DFT results

Crystal, Space group, System, Theory, Remark, Result, lab value
ZrW4Cu, P4/nmm, -, DFT-r2SCAN, -, total magnetic moment per atom 0.0 μ_B/atom, -
Li5Ge2, R-3m, -, r2SCAN+rVV10, -, ρ_calc 2.92 g/cm³; cohesive energy (E_coh) 2.71 eV per atom; electronic density of states at the Fermi level N(EF) 0.14 per eV per atom, -
Nb6As2S7(0001), P-62m, -, DFT-r2SCAN, -, specific surface energy 0.2 J m-2, -
Sc6Ta3C8(2-1-11), P-31m, -, DFT-r2SCAN, -, work function 3.0 eV, -
K2MgAu9, P-6m2, (10-10) surface, RPBE, "on the KAu side of (10−10), with the saddle 1.24 eV below the gas", DFT-RPBE O2 dissociation barrier starting from the gas-phase molecule 0.00 eV, -
Sc13Hf15N29, P1, -, r2SCAN+rVV10, -, ρ_calc 9.28 g/cm³; energy relative to competing phases 2 meV/atom; cohesive energy (E_coh) 7.33 eV per atom; electronic density of states at the Fermi level N(EF) 0.17 per eV per atom, -
HgNiF6, R-3, -, r2SCAN+rVV10, -, total magnetic moment per atom 0.0 μ_B/atom, -
ScNiGe, Pnma, -, DFT-r2SCAN, -, formation energy per atom -0.8 eV per atom, -
CaTe2O5, P21/c, -, DFT-r2SCAN, -, atomic volume 17 Å^3/atom, "volume 16.87 Å³/atom (293 K, diffraction)"
Ba3Ta6Si4O26, P-62m, -, DFT-r2SCAN, -, bulk elastic modulus 111 GPa, -
CuNi3Te4(10-1), C2/m, ISPIN = 1, r2SCAN+rVV10, -, specific surface energy 0.4 J m-2, -
Pd2AgSe, Cmcm, -, DFT-r2SCAN, -, total magnetic moment per atom 0.0 μ_B/atom, -
Ti2AgC, R-3m, -, DFT-r2SCAN, the magnetic order is undecided, "site magnetic moment (max.) 0.12 μ_B; saturation magnetic polarisation Js 0.12 T; absolute value of the spin polarization at EF 25 %; lowest energy among non-FM spin configurations, referenced to FM 2.8 meV per magnetic atom", -
TaPt3, Pm-3m, -, DFT-PBEsol, -, atomic volume 15 Å^3/atom, TaPt3 (Pmmn): volume 15.39 Å³/atom (diffraction)
Ba16TiOsW6O40, P1, -, DFT-r2SCAN, -, ρ_calc 7.06 g/cm³; energy relative to competing phases 14 meV/atom; cohesive energy (E_coh) 6.09 eV per atom, -
Ag2CrS2F(10-12), P-3m1, -, RPBE, -, E_ads(H) from RPBE 0.69 eV, -
GeS2, Ibam, (110) surface, DFT-r2SCAN, -, specific surface energy 0.0 J m-2, -
Nb7S12F, Cm, -, r2SCAN+rVV10, -, ρ_calc 4.26 g/cm³; energy relative to competing phases 27 meV/atom; cohesive energy (E_coh) 5.66 eV per atom; electronic density of states at the Fermi level N(EF) 0.32 per eV per atom, -
Rh3Pt4As8P6, P2/m, -, DFT-r2SCAN, -, total magnetic moment per atom 0.0 μ_B/atom, -
BaSrPd4Si4, P4/mmm, -, DFT-r2SCAN, -, formation energy per atom -0.7 eV per atom, -
Sr7HgO8, Fm-3m, -, DFT-r2SCAN, -, atomic volume 17 Å^3/atom, -
Li3Mg2NbO6, Fddd, neutral niobium monovacancy (V_Nb), DFT-r2SCAN, -, vacancy-induced change in total magnetic moment 1 μ_B, -
BaHf3Ti6C6O6, C2/m, -, DFT-r2SCAN, -, total magnetic moment per atom 0.0 μ_B/atom, -
Bi3Ge5PoO15(BO3), P1, -, r2SCANh, -, formation energy per atom -1.7 eV per atom, -
CoIr2, P63/mmc, -, DFT (LDA), -, bulk elastic modulus 349 GPa, -
Li3Tl3Cu2In2S10, C2, -, DFT-HSE06, -, theoretical energy band gap 1.2 eV, -
Ni2PdGa3, Cmmm, -, DFT-r2SCAN, -, total magnetic moment per atom 0.0 μ_B/atom, -
AlTaO4, I41md, -, "r2SCAN+rVV10, averaged at 300 K", -, avg. mh* 1.76 m_0, -
Ba2GeO4, C2/m, -, DFT-r2SCAN, -, bulk elastic modulus 77 GPa, -
Sr6Zr3O10S2, P21/c, -, DD-r2SCANH with spin-orbit coupling, -, minimum direct energy gap less the fundamental gap with the dielectric-dependent hybrid DD-r²SCANH 0.00 eV, -
Rh3CuGa6, P3m1, -, DFT-r2SCAN, -, theoretical energy band gap 0.0 eV, -
Ba3Ga3Ge2NbO14, P321, -, DFT-PBEsol, -, modulus of rigidity (G) 42 GPa; Young's modulus (Y) 110 GPa, -